Calculated properties

Formula  Symmetry  Method  Remark  Heat of formation [eV/atom]  measured
WOs3  Pmmn  MACE-MPA-0 (machine-learned potential)  -  -0.05  -
Ca2LaAuTe4  P2/m  DFT-PBEsol  -  -1.16  -
B4N3P  Amm2  DFT-PBEsol  -  -0.66  -
Zn2HgTe3  P1  PET-OMat-S (machine-learned potential)  -  -0.24  -
V3Au  Pm-3m  PET-OMAD-S (machine-learned potential)  -  0.03  -
PtCu3  Pmm2  DFT-HSE06  doubtful: it includes the strain energy of another functional's geometry  -0.15  PtCu3 (Pm-3m): formation enthalpy = -43.19 kJ/mol, or -0.1119 eV/atom (powder, direct synthesis calorimetry)
cubic VC  -  DFT-r2SCAN  -  -0.59  formation enthalpy = -102.6 kJ/mol (NaCl type)
Ta2Al3  I4/mmm  OFR2  -  -0.15  Ta2Al3 (phase not stated): formation enthalpy = -94.6 kJ/mol, or -0.196 eV/atom (298 K, Knudsen effusion mass spectrometry)
pyrochlore Lu2Pt2O7  -  rSCAN  doubtful: it includes the strain energy of another functional's geometry  -2.27  -
LaMn2In2B  P4/mmm  DFT (LDA)  doubtful: it includes the strain energy of another functional's geometry  -0.02  -
KAuF4  P4/mmm  DFT-PBEsol  -  -1.52  -
In7P2AsSb4  R3m  DFT (LDA)  doubtful: it includes the strain energy of another functional's geometry  -0.09  -